Task: estimate the r2SCAN result for Ir2InGa in P4/mmm.
Answer: lattice constant a 2.987 Å, unit-cell parameter c 6.860 Å, density 15.44 g cm⁻³ and mean distance to the closest neighbouring atom 2.665 Å

Q: What does r2SCAN give for ordered Ga0.5Al1.5NP in #156?
A: The lattice constant a is 3.503 Å, the unit-cell parameter c is 11.54 Å, the density is 3.259 g cm⁻³ and the mean distance to the closest neighbouring atom is 2.062 Å.

Task: estimate the PBEsol result for Pt2Ni2CuRu3 in #69.
Answer: lattice constant a 7.300 Å, b 7.380 Å, unit-cell parameter c 7.659 Å, density 14.07 g cm⁻³, mean distance to the closest neighbouring atom 2.595 Å and d_min(Ru–first shell) 2.595 Å

Q: What does r2SCAN give for Ti4SiC2S in #187?
A: The lattice constant a is 3.128 Å, the unit-cell parameter c is 11.99 Å, the density is 4.507 g cm⁻³ and the mean distance to the closest neighbouring atom is 2.250 Å.

Q: What does r2SCAN give for Fr6O2IBr in P-6m2?
A: The lattice constant a is 8.194 Å, the unit-cell parameter c is 7.267 Å, the density is 6.197 g cm⁻³ and the mean distance to the closest neighbouring atom is 3.129 Å.

Q: What does r2SCAN give for HfAlC2 in #123?
A: The lattice constant a is 3.198 Å, the unit-cell parameter c is 4.453 Å, the density is 8.369 g cm⁻³ and the mean distance to the closest neighbouring atom is 2.226 Å.

Task: estimate the r2SCAN result for LaFeGe3 in #107 (-0.75% (001) biaxial strain).
Answer: lattice constant a 4.307 Å, unit-cell parameter c 10.02 Å, density 7.370 g cm⁻³, mean distance to the closest neighbouring atom 2.460 Å, d_min(La–first shell) 3.102 Å and largest La–ligand distance in the first coordination shell 3.475 Å
In experiments on unstrained LaFeGe3 (I4mm), a = 4.366, c = 9.973 Å (295 K, diffraction).

Task: estimate the HSE06 result for double antiperovskite Na6OSI2.
Answer: lattice constant a 9.948 Å, density 2.967 g cm⁻³ and mean distance to the closest neighbouring atom 2.581 Å

Q: What does r2SCAN give for Mg2CdO3 in #164?
A: The lattice constant a is 3.078 Å, the unit-cell parameter c is 7.711 Å, the density is 5.486 g cm⁻³ and the mean distance to the closest neighbouring atom is 2.156 Å.

Task: estimate the HSE06 result for Ag3AuTeSe in #146 (-0.8% (0001) biaxial strain).
Answer: lattice constant a 7.554 Å, unit-cell parameter c 8.769 Å, density 8.359 g cm⁻³, mean distance to the closest neighbouring atom 2.638 Å, d_min(Ag–first shell) 2.751 Å and largest Ag–ligand distance in the first coordination shell 3.045 Å

Q: What does HSE06+D3 give for W2S3Te in Pm?
A: The lattice constant a is 5.556 Å, the b is 3.230 Å, the unit-cell parameter c is 6.876 Å, the density is 8.245 g cm⁻³, the mean distance to the closest neighbouring atom is 2.440 Å and the average distance from Te to its 3 nearest neighbors is 2.694 Å.

Q: What does r2SCAN give for CuAu-ordered GaAlN2 in P-4m2 (at 3 GPa)?
A: The lattice constant a is 3.126 Å, the unit-cell parameter c is 4.403 Å, the density is 4.814 g cm⁻³, the mean distance to the closest neighbouring atom is 1.897 Å, the d_min(Al–first shell) is 1.882 Å and the largest Al–ligand distance in the first coordination shell is 1.882 Å.

Q: What does PBEsol give for perovskite potassium zinc fluoride in #221?
A: The lattice constant a is 4.049 Å, the density is 4.040 g cm⁻³, the mean distance to the closest neighbouring atom is 2.192 Å and the average distance from Zn to its 6 nearest neighbors is 2.024 Å.
Experiment gives it a = 4.05 Å and a density of 4.024 g/cm³ (cubic perovskite, 295 K, X-ray density).

Task: estimate the PBEsol result for Al3BP3Sb in #156 (at 6 GPa).
Answer: lattice constant a 3.678 Å, unit-cell parameter c 12.72 Å, density 3.413 g cm⁻³, mean distance to the closest neighbouring atom 2.258 Å, d_min(P–first shell) 2.181 Å and largest P–ligand distance in the first coordination shell 2.334 Å

Task: estimate the r2SCAN result for ordered RhNiAs0.5P0.5 in #99.
Answer: lattice constant a 3.535 Å, unit-cell parameter c 5.991 Å, density 9.520 g cm⁻³ and mean distance to the closest neighbouring atom 2.289 Å

Q: What does HSE06+D3 give for ordered Si0.5Ge0.5Cl2 in #31?
A: The lattice constant a is 4.084 Å, the b is 6.793 Å, the unit-cell parameter c is 13.14 Å, the density is 2.209 g cm⁻³, the mean distance to the closest neighbouring atom is 2.089 Å and the d_min(Ge–first shell) is 2.145 Å.